{"compound": "NiO₆Ta₂", "space_group": "No. 136", "system": "Ag incorporated on the Ta sublattice (Ag_Ta), 1/8 substitution", "method": "HSE06", "theoretical largest Eg near the Fermi energy [eV]": 1.706, "theoretical HOMO-LUMO energy gap ΔEHL [eV]": 0.894, "net spin magnetisation per cell [μB]": 8, "maximum local spin moment [μB]": 1.762}
{"compound": "BeBr₃Cs", "space_group": "No. 160", "method": "r2SCAN", "theoretical largest Eg near the Fermi energy [eV]": 5.011, "theoretical HOMO-LUMO energy gap ΔEHL [eV]": 5.011}
{"compound": "Cd₃STe₂", "space_group": "No. 156", "system": "Ag incorporated on the Cd sublattice (Ag_Cd) (next to 1 S and 3 Te), x_Ag = 8.33%", "method": "HSE06", "remark": "doubtful", "theoretical largest Eg near the Fermi energy [eV]": 0.804, "net spin magnetisation per cell [μB]": 0.000, "maximum local spin moment [μB]": 0.000}
{"compound": "BrCl₂OTa", "space_group": "No. 12", "system": "Se incorporated on the Cl sublattice (Se_Cl) (2-fold site), 1/12 substitution", "method": "HSE06+D3(BJ)", "theoretical largest Eg near the Fermi energy [eV]": 2.202, "theoretical HOMO-LUMO energy gap ΔEHL [eV]": 2.202, "net spin magnetisation per cell [μB]": 1, "maximum local spin moment [μB]": 0.684}
{"compound": "InAl5N5P", "space_group": "Cm", "method": "r2SCAN+D3(BJ)", "theoretical largest Eg near the Fermi energy [eV]": 0.323, "theoretical HOMO-LUMO energy gap ΔEHL [eV]": 0.323}
{"compound": "O₂Si", "space_group": "No. 19", "system": "Zn incorporated on the Si sublattice (Zn_Si) (site 2 of 2), 1/8 substitution", "method": "HSE06", "theoretical largest Eg near the Fermi energy [eV]": 4.718, "theoretical HOMO-LUMO energy gap ΔEHL [eV]": 1.566, "net spin magnetisation per cell [μB]": 2, "maximum local spin moment [μB]": 0.717, "observed": "undoped O2Si (phase not stated): band gap = 9.0 eV (indirect)"}
{"compound": "Al₃GaSb₄", "space_group": "No. 38", "method": "TPSSh", "theoretical largest Eg near the Fermi energy [eV]": 1.056, "theoretical HOMO-LUMO energy gap ΔEHL [eV]": 1.056}
{"compound": "Al₃Ga₅Sb₈", "space_group": "No. 8", "system": "Si incorporated on the Ga sublattice (Si_Ga) (site 2 of 3), x_Si = 20%", "method": "HSE06", "theoretical largest Eg near the Fermi energy [eV]": 0.465, "theoretical HOMO-LUMO energy gap ΔEHL [eV]": 0.000}
{"compound": "AgAuC₄N₄", "space_group": "No. 13", "system": "As incorporated on the N sublattice (As_N) (site 2 of 2), 1/16 substitution", "method": "PBEsol", "theoretical largest Eg near the Fermi energy [eV]": 2.396, "theoretical HOMO-LUMO energy gap ΔEHL [eV]": 2.396}
{"compound": "FrHO", "space_group": "Cmc21", "system": "neutral Fr interstitial, 36-atom cell", "method": "HSE06", "theoretical largest Eg near the Fermi energy [eV]": 4.549, "theoretical HOMO-LUMO energy gap ΔEHL [eV]": 0.000}
{"compound": "O₈ScTa₂Y", "space_group": "No. 5", "system": "S incorporated on the O sublattice (S_O) (site 4 of 4), 1/16 substitution", "method": "DD-r2SCANH", "theoretical largest Eg near the Fermi energy [eV]": 4.901, "theoretical HOMO-LUMO energy gap ΔEHL [eV]": 4.901}
{"compound": "BaH₆IrNa", "space_group": "No. 216", "system": "Cd incorporated on the Ir sublattice (Cd_Ir), 1/4 substitution", "method": "HSE06", "theoretical largest Eg near the Fermi energy [eV]": 2.396, "theoretical HOMO-LUMO energy gap ΔEHL [eV]": 0.000, "net spin magnetisation per cell [μB]": 1, "maximum local spin moment [μB]": 0.106}
{"compound": "In2Ga4Te5Se", "system": "As substituting for Te (site 3 of 5) in a sheet, 1 in 15", "method": "HSE12", "theoretical largest Eg near the Fermi energy [eV]": 1.680, "maximum local spin moment [μB]": 0.181}
{"compound": "Pb₄S₃Sn₂Te₃", "space_group": "No. 156", "system": "Ga incorporated on the Sn sublattice (Ga_Sn) (next to 3 S and 3 Te), 1/6 substitution", "method": "r2SCAN", "remark": "doubtful: the moment doesn't fit the electron count, so bands are partly filled on this k-mesh", "theoretical largest Eg near the Fermi energy [eV]": 0.316, "theoretical HOMO-LUMO energy gap ΔEHL [eV]": 0.000}
{"compound": "tetragonal HfO₂", "system": "Fe incorporated on the Hf sublattice (Fe_Hf), x_Fe = 6.25%", "method": "Hartree-Fock", "remark": "doubtful", "theoretical largest Eg near the Fermi energy [eV]": 6.909, "observed": "undoped HfO2 (amorphous): band gap = 5.7 eV (electron energy loss spectroscopy)"}
{"compound": "Li3AlGa2O6", "space_group": "C2/m", "system": "neutral Ga-on-Li antisite (site 2 of 2), 36-atom cell", "method": "RS-DDH", "theoretical largest Eg near the Fermi energy [eV]": 4.005, "theoretical HOMO-LUMO energy gap ΔEHL [eV]": 3.493}
{"compound": "FeCr2O4", "space_group": "Cmcm", "system": "neutral Cr-on-Fe antisite, 42-atom cell", "method": "HSEsol", "remark": "doubtful", "theoretical largest Eg near the Fermi energy [eV]": 2.474, "observed": "undoped FeCr2O4 (Fddd): band gap = 2.5 eV (single crystal, 10 K, optical conductivity onset from reflectivity)"}
{"compound": "AuLaO₃", "space_group": "No. 11", "system": "Mg incorporated on the Au sublattice (Mg_Au), 1/6 substitution", "method": "r2SCAN+rVV10", "theoretical largest Eg near the Fermi energy [eV]": 2.039, "theoretical HOMO-LUMO energy gap ΔEHL [eV]": 0.000}
{"compound": "CaCdI₄", "space_group": "No. 12", "system": "neutral I-on-Ca antisite defect (I_Ca), periodic cell with 36 atoms", "method": "r2SCAN+D4", "theoretical largest Eg near the Fermi energy [eV]": 1.301, "theoretical HOMO-LUMO energy gap ΔEHL [eV]": 0.728}
{"compound": "Al₂NP", "space_group": "No. 26", "system": "C incorporated on the P sublattice (C_P), x_C = 25%", "method": "HSE06", "theoretical largest Eg near the Fermi energy [eV]": 0.931, "theoretical HOMO-LUMO energy gap ΔEHL [eV]": 0.000}
{"compound": "MgS₂Te₂Zn₃", "space_group": "No. 6", "system": "P incorporated on the S sublattice (P_S) (next to 1 Mg and 3 Zn), 1/8 substitution", "method": "r2SCAN+SOC", "theoretical largest Eg near the Fermi energy [eV]": 1.172, "theoretical HOMO-LUMO energy gap ΔEHL [eV]": 0.000}
{"compound": "Pt₃S₃Se₅Sn", "space_group": "No. 6", "method": "GW (G0W0@r2SCAN)", "theoretical largest Eg near the Fermi energy [eV]": 0.981, "theoretical HOMO-LUMO energy gap ΔEHL [eV]": 0.981}
{"compound": "CdHg₄Te₈Zn₃", "space_group": "No. 35", "system": "Ga incorporated on the Zn sublattice (Ga_Zn) (site 2 of 2), 1/6 substitution", "method": "HSE06", "theoretical largest Eg near the Fermi energy [eV]": 0.550, "theoretical HOMO-LUMO energy gap ΔEHL [eV]": 0.000}
{"compound": "AsIn₅Sb₄", "space_group": "No. 8", "system": "neutral As-on-In antisite defect (As_In) (next to 2 As and 2 Sb), periodic cell with 30 atoms", "method": "HSE12s+SOC", "theoretical largest Eg near the Fermi energy [eV]": 0.517, "theoretical HOMO-LUMO energy gap ΔEHL [eV]": 0.517}
{"compound": "Mg₂O₄Si", "space_group": "No. 164", "system": "Cu incorporated on the Si sublattice (Cu_Si), 1/6 substitution", "method": "r2SCAN+rVV10", "theoretical largest Eg near the Fermi energy [eV]": 4.226, "theoretical HOMO-LUMO energy gap ΔEHL [eV]": 0.839, "observed": "undoped Mg2O4Si (forsterite, Pnma): band gap = 7.8 eV"}
{"compound": "wurtzite-derived BeN₂Si", "method": "DD-RSH-CAM", "theoretical largest Eg near the Fermi energy [eV]": 7.633, "theoretical HOMO-LUMO energy gap ΔEHL [eV]": 7.633}
{"compound": "Pb₆S₄SeTe", "space_group": "No. 8", "system": "neutral Pb monovacancy (V_Pb) (next to 1 S, 2 Se and 2 Te), periodic cell with 36 atoms", "method": "DSH", "theoretical largest Eg near the Fermi energy [eV]": 1.265, "theoretical HOMO-LUMO energy gap ΔEHL [eV]": 1.265}
{"compound": "Bi₂Ge₃O₉", "space_group": "No. 176", "system": "Fe incorporated on the Ge sublattice (Fe_Ge), 1/6 substitution", "method": "PBEsol+U", "theoretical largest Eg near the Fermi energy [eV]": 2.022, "theoretical HOMO-LUMO energy gap ΔEHL [eV]": 0.481}
{"compound": "Ba₃O₈V₂", "space_group": "No. 166", "method": "HSE06", "theoretical largest Eg near the Fermi energy [eV]": 5.385, "theoretical HOMO-LUMO energy gap ΔEHL [eV]": 5.385, "observed": "band gap = 3.8 eV (powder, diffuse reflectance)"}
{"compound": "HgTe₂Zn", "space_group": "No. 122", "system": "Bi incorporated on the Te sublattice (Bi_Te), 1/16 substitution", "method": "HSE06", "theoretical largest Eg near the Fermi energy [eV]": 0.531, "theoretical HOMO-LUMO energy gap ΔEHL [eV]": 0.000}
{"compound": "Cd₃Pb₃S₅Se", "space_group": "No. 1", "system": "neutral Cd-on-Pb antisite defect (Cd_Pb) (site 2 of 3), periodic cell with 24 atoms", "method": "PBEsol", "theoretical largest Eg near the Fermi energy [eV]": 0.668, "theoretical HOMO-LUMO energy gap ΔEHL [eV]": 0.668}
{"compound": "HKSe₃", "space_group": "No. 2", "method": "LDA", "theoretical largest Eg near the Fermi energy [eV]": 0.636, "theoretical HOMO-LUMO energy gap ΔEHL [eV]": 0.636}